{"compound": "Mo₂S₂SeTe", "space_group": "P3m1, No. 156", "system": "S_Se⁰, 24-atom simulation cell, -3% equibiaxial strain parallel to (0001)", "method": "PBE+D3(BJ)", "average outward displacement of the defect's nearest neighbors [Å]": -0.019, "largest displacement magnitude among host-lattice atoms [Å]": 0.019}
{"compound": "L12 Pt₃Al (111)", "system": "4.5 Å thick film", "method": "RPBE", "electron work function [eV]": 5.1}
{"compound": "KF", "space_group": "Fm-3m", "system": "(110) surface, 15.0 Å film", "method": "PET-OMat-S (machine-learned potential)", "specific surface energy [J m⁻²]": 0.4}
{"compound": "CuZnAl₄", "space_group": "I422, No. 97", "method": "AM05", "electronic DOS in a window of about ±0.2 eV centered on the Fermi energy [states/eV per atom]": 0.276, "Hill-averaged shear modulus G_H [GPa]": 56.19, "Hill-averaged Young's modulus [GPa]": 142.2, "elastic stiffness coefficient c11 [GPa]": 184.3, "elastic stiffness coefficient c12 [GPa]": 65.50, "elastic stiffness coefficient c13 [GPa]": 52.49}
{"compound": "LaZn₃Si₂", "space_group": "P6/mmm, No. 191", "method": "PBEsol", "electronic DOS in a window of about ±0.4 eV centered on the Fermi energy [states/eV per atom]": 0.440}
{"compound": "tetragonal rutile SnO₂", "method": "r2SCAN+rVV10", "theoretical largest gap near E_F [eV]": 1.566, "theoretical ε(lowest unoccupied) − ε(highest occupied) [eV]": 1.566, "experiment": "band gap = 3.5 eV (approximate)"}
{"compound": "AuPdSn₂ (112̄0)", "space_group": "P3̄m1, No. 164", "system": "8.5 Å thick film", "method": "PBEsol", "electron work function [eV]": 4.5}
{"compound": "theta-Al2Cu", "space_group": "I4/mcm", "method": "PET-OMAD-S (machine-learned potential)", "V/N [Å³ per atom]": 14, "experiment": "volume = 14.96 Å³/atom (diffraction)"}
{"compound": "zinc-blende ZnS", "space_group": "F4̄3m, No. 216", "system": "V_S⁰, S-rich environment, 32 atoms per supercell", "method": "SevenNet-0 (machine-learned potential)", "formation energy E_f [eV]": 3.6}
{"compound": "TiS2", "space_group": "I41/amd", "system": "neutral S interstitial, 24-atom cell, S-rich", "method": "rSCAN", "remark": "doubtful: it includes the strain energy of another functional's geometry", "formation energy E_f [eV]": 1.9}
{"compound": "Li₂AuGa", "space_group": "F4̄3m, No. 216", "method": "SevenNet-0 (machine-learned potential)", "V/N [Å³ per atom]": 15, "experiment": "volume = 14.81 Å³/atom (diffraction)"}
{"compound": "CuPt-ordered Ga₂PAs (112̄0)", "system": "6.0 Å thick film", "method": "LDA", "remark": "doubtful: it includes the strain energy of another functional's geometry", "specific surface energy [J m⁻²]": 0.9}
{"compound": "NaCd₃", "space_group": "Fm3̄m, No. 225", "method": "MACE-MPA-0 (machine-learned potential)", "E_f [eV atom⁻¹]": -0.1}
{"compound": "Ga₅AlN₆", "space_group": "Cm, No. 8", "system": "Pb_Ga (site 3 of 5), on 1 of 15 sublattice sites", "method": "PBE", "remark": "doubtful", "theoretical largest gap near E_F [eV]": 1.297}
{"compound": "RuCoGa₂ (110)", "space_group": "P4/mmm, No. 123", "system": "8.2 Å thick film", "method": "LDA", "electron work function [eV]": 5.1}
{"compound": "HfZrTi₂O₈", "space_group": "Imm2, No. 44", "method": "PBE0", "remark": "doubtful: it includes the strain energy of another functional's geometry", "energy relative to the composition-weighted average of ZrTiO₄ and HfTiO₄ in their I41md forms [meV/atom]": 0.424}
{"compound": "K₂PdCl₄", "space_group": "P4/mmm, No. 123", "system": "V_Cl⁰, biaxially strained by +0.75% in the (001) plane, supercell of 28 atoms, pure-element chemical potentials", "method": "LDA", "remark": "doubtful: it includes the strain energy of another functional's geometry", "formation energy E_f [eV]": 2.9}
{"compound": "TaSeTe", "space_group": "R3m", "method": "PBE+D3(BJ)", "remark": "doubtful", "electronic DOS in a window of about ±0.4 eV centered on the Fermi energy [states/eV per atom]": 0.682}
{"compound": "ZrN (101̄0)", "space_group": "P6₃/mmc, No. 194", "system": "5.5 Å thick film", "method": "PBEsol", "electron work function [eV]": 3.9, "experiment": "ZrN (Fm-3m): work function = 3.9 eV"}
{"compound": "GaAlSe₃ (010)", "space_group": "Cc, No. 9", "system": "6.8 Å thick film", "method": "PBE", "electron affinity (EA) [eV]": 4.2}
{"compound": "W₃MoSe₈", "space_group": "Pmm2, No. 25", "system": "Br_Se (site 4 of 4), x_Br = 6.25%", "method": "LDA", "remark": "doubtful", "net spin magnetisation per cell [μB]": 0.006, "highest spin moment of any atom [μB]": 0.003}
{"compound": "AlVN₂H", "space_group": "P6̄m2, No. 187", "system": "v_V⁰, +2% biaxial strain in the (0001) plane of the ordered structure, 35-atom supercell", "method": "PBEsol", "average outward displacement of the defect's nearest neighbors [Å]": 0.359, "largest displacement magnitude among host-lattice atoms [Å]": 0.477}
{"compound": "SnSiC₂", "space_group": "P6₃mc, No. 186", "method": "PET-OMat-S (machine-learned potential)", "lowest ω_opt(Γ) (< 0 if imaginary) [cm^-1]": 86.25}
{"compound": "Na₃Ag₂Cl₅", "space_group": "Immm, No. 71", "method": "PBEsol", "theoretical energy band gap [eV]": 1.8}